Calculated properties

Task: estimate the r²SCAN, against HSE06's band edges result for Al_Si in SiSe2 (I-43m).
Answer: acceptor transition level of the dopant relative to the valence-band maximum 0.84 eV and depth ΔE of the deepest defect level from the closer of Ec and Ev 0.84 eV

Q: What does r2SCAN meta-GGA give for Pt9Rh3Y4 (I4/mmm)?
A: The volume per atom is 16.9 Å³ per atom.

Q: What does r²SCAN+rVV10 give for the BiSn2Sr(10-14) surface (R-3m)?
A: The γ_surf is 0.52 J m-2.

Q: What does r2SCAN meta-GGA give for the Ir3PtPb4O14(010) surface (Pmna)?
A: The γ_surf is 1.26 J m-2.

Task: estimate the HSE06 hybrid DFT result for Föppl-structure Li2O2.
Answer: magnetic moment per atom 0.00 μ_B/atom

Task: estimate the HSE06, with the vacuum from r²SCAN+rVV10 result for the Re2NiO8(0001) surface (P-3m1).
Answer: HSE06-calculated ionization energy (IE) 9.52 eV and depth of the HSE06 conduction band edge below the vacuum level at the most stable surface 4.49 eV

Task: estimate the r2SCAN meta-GGA result for ordered Zr0.125Ti0.875O2 (C2/m).
Answer: volume per atom 11.8 Å³ per atom

Task: estimate the r2SCAN meta-GGA result for Al2BeGeO6 (Pna2_1).
Answer: volume per atom 8.5 Å³ per atom

Task: estimate the r2SCAN meta-GGA result for Co2Lu3Si3 (Cmcm) (remark: the magnetic order is undecided).
Answer: magnetic moment per atom 0.00 μ_B/atom

Q: What does r2SCAN meta-GGA give for ErSi (Cmcm)?
A: The shear modulus of elasticity is 73 GPa and the Young's modulus (Y) is 175 GPa.

Task: estimate the r2SCAN meta-GGA result for Ta8SbSe (Pmm2).
Answer: E_form -0.08 eV per atom

Task: estimate the r2SCAN meta-GGA result for vulcanite CuTe (Pmmn).
Answer: volume per atom 24.1 Å³ per atom
Experiment gives it a volume of 21.37 Å³/atom (diffraction).